CTi₂ [P3̄m1, #164] by optB86b-vdW → volume per atom 13.1 Å3/atom
Lu₂PdAg [P4/mmm, #123] by MS1 → average DOS within approximately ±0.2 eV of the Fermi level 0.612 states/eV per atom
monoclinic Cu₂GeS₃, under biaxial strain of +1.5% in the (010) plane, other dimensions fixed by hybrid DFT (HSE06) → calculated direct gap Eg,dir 1.239 eV, energy relative to the unstrained structure 4.399 meV/atom, ⟨σ∥⟩ (tension positive) 2.426 GPa [observed: unstrained Cu2GeS3 (Cc): band gap 1.65 eV (powder, 295 K, quantum-efficiency edge)]
SnS2 [Pnnm] by DFT (r2SCAN) → volume per atom 26.3 Å3/atom
ZrV₄W [F4̄3m, #216] by GAM → volume per atom 15.4 Å3/atom
GaNbO4 [C2/m], +1.5% biaxial strain in the (001) plane, other dimensions held by DFT-PBEsol → static k value 18.3
Au₂Zn [I4/mmm, #139] by DFT (r2SCAN) → average DOS within approximately ±0.2 eV of the Fermi level 0.246 states/eV per atom, Fermi velocity averaged over the Fermi surface 12.34 10⁵ m/s
AgLu₂AsSe₂ [I4̄m2, #119] by DFT (LDA) (remark: doubtful: it includes the strain energy of another functional's geometry) → formation energy -0.88 eV atom⁻¹
layered hexagonal MgMoN₂, (101̄0) in-plane biaxial strain of +3% by DD-r²SCANH → calculated bandgap energy 1.33 eV
Ba₂AsCl [R3̄m, #166], with the lattice vectors of Ba₂PCl by WC → calculated direct gap Eg,dir 0.862 eV
Cd₂Sn₃O₈ [C2/m, #12], under 1.5 GPa pressure by DFT (r2SCAN) → a 10.88 angstrom, length of lattice vector b 6.295 angstrom, unit-cell edge length c 5.353 angstrom, D_calc 6.756 g/cm³, mean nearest-neighbor separation 2.078 angstrom, shortest Cd–neighbor distance in the first coordination shell 2.196 angstrom
Ag₂B [P6₃/mmc, #194] by DFT-PBEsol (remark: without LO-TO splitting) → top zone-centre optical mode 462 cm⁻¹
TaPt₈ [I4/mmm, #139], -0.8% strain applied along the [100] axis by PET-OMat-S (machine-learned potential) → volume per atom 15.7 Å3/atom
Sr₂Ag [Pnnm, #58], under 4 GPa pressure by r²SCAN+SOC → average DOS within approximately ±0.2 eV of the Fermi level 0.703 states/eV per atom
In3GaPSb3 [R3m], at 1.5 GPa by PET-OMat-S (machine-learned potential) (remark: without LO-TO splitting) → top zone-centre optical mode 295 cm⁻¹
K₃Ag₃P₂ [R3̄m, #166] by DFT (r2SCAN) → average high-frequency dielectric constant 6.819, directionally averaged long-wavelength refractive index 2.611
Sc3ZnGa3Ge2 [P-62m] by DFT (r2SCAN) → a 6.832 angstrom, unit-cell edge length c 3.910 angstrom, D_calc 5.828 g/cm³, mean nearest-neighbor separation 2.638 angstrom
K₂AsBr₅ [C2, #5] by r²SCAN+D3(BJ) (remark: doubtful) → effective mass of electrons 0.76 m0
Pb5ZnSe6 [C2/m] by DFT-PBEsol → incompressibility 52 GPa
NiSi2 [Fm-3m] by vdW-DF-C09 → volume per atom 13.4 Å3/atom [observed: volume 13.17 Å³/atom (diffraction)]
Ba2SeTe [P4/mmm] by hybrid DFT (HSE06) → calculated bandgap energy 2.50 eV
VIr₂Ni₂ [C2/m, #12] by WC (remark: doubtful: the average over energy may be far from the value at the Fermi level itself, and can even change the other way) → average DOS within approximately ±0.2 eV of the Fermi level 1.294 states/eV per atom
Sr₂SCl₂ [R3̄m, #166] by HSE06+BSE → binding energy of the lowest zero-momentum exciton 0.976 eV, photon energy of the first optically allowed exciton resonance 4.271 eV, index of refraction at 589 nm (excitons included) 2.012
BaMgPH [P6₃mc, #186], (0001) in-plane biaxial strain of -3% by r²SCAN+D3(BJ) → calculated direct gap Eg,dir 1.776 eV
ScRh₂PtB [P4/mmm, #123] by OFR2 → average DOS within approximately ±0.2 eV of the Fermi level 0.060 states/eV per atom
PtSeBr₂ [P2₁/m, #11] by rev-vdW-DF2 → incompressibility 23 GPa
Al₄PN₂Sb [P4̄m2, #115] by DFT-PBEsol → volume per atom 16.1 Å3/atom
Fe₂NiPd [C2/m, #12] by PBEsol+SOC → average DOS within approximately ±0.4 eV of the Fermi level 0.755 states/eV per atom, largest local spin magnetic moment μ_spin 2.706 μB, max. abs. orbital moment on a single atom 0.060 μB
MgZn7O8 [P3m1], +3% biaxial strain in the (0001) plane, other dimensions held by rigid-ion Morse (force field) → energy relative to the unstrained structure 20.62 meV/atom, ⟨σ∥⟩ (tension positive) 8.742 GPa
ordered Cd₀.₇₅Zn₀.₂₅Se₀.₅Te₀.₅ [P3m1, #156] by hybrid DFT (HSE06) → calculated bandgap energy 1.14 eV
ScPbO₂Cl [I4mm, #107] by SevenNet-l3i5 (machine-learned potential) → formation energy -2.16 eV atom⁻¹
Cs2KCo3Se6 [C2/m], +2.4% biaxial strain in the (100) plane by B1WC → calculated direct gap Eg,dir 1.739 eV